SevenNet-0 (machine-learned potential) gives tausonite (SrTiO3) an isotropic shear modulus μ (Hill approximation) of 98.94 GPa, an aggregate Young's modulus Y (VRH) of 247.8 GPa, a second-order elastic constant C11 of 302.2 GPa, a second-order elastic constant C12 of 99.18 GPa and a second-order elastic constant C44 of 97.28 GPa. When it is measured, the shear modulus is 117 GPa (perovskite, isotropic aggregate), the Young's modulus is 267 GPa, the C11 is 322 GPa (cubic perovskite, resonant ultrasound spectroscopy), the C12 is 103 GPa (cubic perovskite) and the C44 is 123.6 GPa (cubic, single crystal). PBE predicts that a two-dimensional (2D) nanosheet of InBiPCl (remark: doubtful) has an EA of 5.24 eV. HSE06@PBE gives hexagonal PF5 (P6_3/mmc) a calculated minimum direct energy gap of 10.10 eV. PET-OMat-S (machine-learned potential) gives monoclinic ordered Mg0.125Zn0.875O (Pm) a cell volume per atom of 12.4 A^3/atom. PBE predicts that monoclinic Sn2Si2Ge3C (Cm) (+3% equibiaxial strain in (100)) has a cell volume per atom of 23.2 A^3/atom. vdW-DF-C09 predicts that cubic Mn4N (Pm-3m) has a cell volume per atom of 10.1 A^3/atom. When it is measured, the volume is 11.57 Å³/atom (diffraction). rev-vdW-DF2 gives trigonal MoSeTe (P-3m1) a lattice parameter a of 3.418 Å, a cell length c of 13.56 Å, a D_calc of 7.322 g/cm3, an average nearest-neighbour interatomic distance of 2.611 Å, a distance from selenium to the closest atom in its first coordination shell of 2.556 Å and a d_max from Se to its first coordination shell of 2.556 Å. SCAN predicts that tetragonal PdAu (P4/nmm) (remark: doubtful: the average over energy may be far from the value at the Fermi level itself, and can even change the other way) has a density of electronic states g(E) within roughly 0.4 eV on either side of the Fermi level of 0.739 states/eV per atom. PBE gives monoclinic Cu2GeO2 (C2/c) a Debye temperature derived from elastic moduli of 295.6 K. r2SCAN gives orthorhombic CdB4Ga (Pmmm) an enthalpy of formation of 0.49 eV/atom. r2SCAN gives hexagonal Mg14AgSb (P-6m2) (-2% [0001] uniaxial strain) a cell volume per atom of 21.5 A^3/atom. r2SCAN gives TlSe-type TlInS2 (I4/mcm) (+1.5% shear strain between [001] and [100]) a strain energy of 0.178 meV/atom and a shear stress of 0.152 GPa. PBEsol predicts that Li2Ta2O3Te3 (R3) has a cell volume per atom of 18.4 A^3/atom. r2SCAN gives BCT-ZnO (remark: doubtful: it includes the strain energy of another functional's geometry) a total energy per atom referenced to the wurtzite (B4) structure of 32.52 meV/atom. PBE+D3(BJ) predicts that orthorhombic Bi4O4Cl3Br (Amm2) (-3% equibiaxial strain in (001)) (remark: doubtful) has a hole effective mass (harmonic mean over directions) of 0.954 mₑ. PBE gives orthorhombic ordered Mg0.75Zn0.25O (Imm2) (-2% [100] uniaxial strain) a lowest ω_opt(Γ) (< 0 if imaginary) of 157.7 cm-1, an orientationally averaged electronic relative permittivity ε_r,∞ of 3.343 and a polarization-averaged long-wavelength refractive index of 1.828. PBE predicts that tetragonal TaBi2SbO10 (P4mm) has a density of electronic states g(E) within roughly 0.4 eV on either side of the Fermi level of 0.253 states/eV per atom. PBEsol gives monoclinic Ga6PAs2Sb3 (Pm) an average of the 4 shortest interatomic distances from the Ga site of 2.537 Å. PBEsol predicts that tetragonal Bi2O2S (I4/mmm) has a compression modulus of 93 GPa. LAK gives tetragonal Ba2TiZrO6 (P4/mmm) an effective mass of electrons of 0.70 mₑ. PBEsol predicts that rhombohedral IrCo3GeSi3 (R3) has an enthalpy of formation of -0.59 eV/atom. r2SCAN gives monoclinic Zn2SiGeP4 (Pc) (+3.6% (010) biaxial strain, out-of-plane dimension fixed) a strain energy of 31.81 meV/atom and an average in-plane stress (σ_xx + σ_yy)/2 (tensile > 0) of 6.736 GPa. PBEsol predicts that monoclinic B6N3AsP2 (Cm) (+2% equibiaxial strain in (001)) has a d_max from B to its first coordination shell of 1.931 Å and a strain perpendicular to the (001) plane of -0.385 %. PET-OMAD-S (machine-learned potential) predicts that monoclinic Ti4Ta3VC8 (C2/m) has a cell volume per atom of 10.2 A^3/atom. r2SCAN gives thiospinel CuCr4FeS8 a maximum atom-resolved spin moment of 3.413 Bohr magnetons. Measurements on it find an ordered moment of 3.06 μB (powder, for Fe, neutron diffraction). PBEsol gives W2MoO9 (Cmmm) (+2.25% shear strain between [010] and [100]) an average nearest-neighbour interatomic distance of 1.899 Å, a distance from tungsten to the closest atom in its first coordination shell of 1.894 Å and a d_max from W to its first coordination shell of 1.919 Å. PBE+U predicts that triclinic KV4Mn3O12 (P1) has a lattice parameter a of 6.490 Å, a unit-cell parameter b of 6.528 Å and a cell length c of 6.540 Å. PBE+U gives trigonal LiNiAlF6 (P321) a maximum atom-resolved spin moment of 1.850 Bohr magnetons. PBE gives monoclinic Ti4NbN5 (C2/m) (-2% [100] uniaxial strain) a density of electronic states g(E) within roughly 0.2 eV on either side of the Fermi level of 0.432 states/eV per atom, a strain energy of 4.734 meV/atom and a stress along the uniaxial loading direction (positive for tension) of -7.589 GPa. PBE predicts that trigonal ordered Mg0.5Zn0.5O (P3m1) (under uniaxial strain of -3% in the [0001] direction, other dimensions fixed) has a static k value of 7.6. PBE0 predicts that monoclinic LiCoF4 (P2_1/c) (-3% [100] uniaxial strain) (remark: not the ground state) has a maximum atom-resolved spin moment of 3.168 Bohr magnetons. As measured, LiCoF4 (P21/c) has an ordered moment of 3.62 μB (for Co, at 2 K, by neutron diffraction, on a powder). PBE+D3(BJ) predicts that hexagonal ordered W0.5Mo0.5S2 (P-6m2) (+3% (0001) biaxial strain, out-of-plane dimension fixed) has an effective mass of electrons of 0.61 mₑ.